{"formula": "BaMg2O3", "sg": "Immm", "xc": "r2SCAN+D3(BJ)", "atomic volume [A^3/atom]": 13.1}
{"formula": "LaSc3S4", "sg": "Pm-3m", "case": "under biaxial strain of -1.5% in the (001) plane", "xc": "HSE06", "atomic volume [A^3/atom]": 19.3}
{"formula": "Ba2ScO3F", "sg": "P4/nmm", "case": "-2.4% uniaxial strain along [001]", "xc": "HSE06", "atomic volume [A^3/atom]": 16.5}
{"formula": "Co2Cd2Ge", "sg": "P-3m1", "xc": "PBEsol", "atomic volume [A^3/atom]": 15.5}
{"formula": "PdCuZn2", "sg": "Pmmn", "xc": "PBEsol", "atomic volume [A^3/atom]": 13.1}
{"formula": "KAgB2O4", "sg": "Cm", "xc": "r2SCAN", "atomic volume [A^3/atom]": 15.0}
{"formula": "W2Cr3Mo", "sg": "Amm2", "xc": "PET-OMat-S (machine-learned potential)", "atomic volume [A^3/atom]": 13.9}
{"formula": "ferruccite (sodium tetrafluoroborate)", "sg": "Cmcm", "xc": "PBE0", "atomic volume [A^3/atom]": 12.3, "measured": "volume 12.11 Å³/atom (diffraction)"}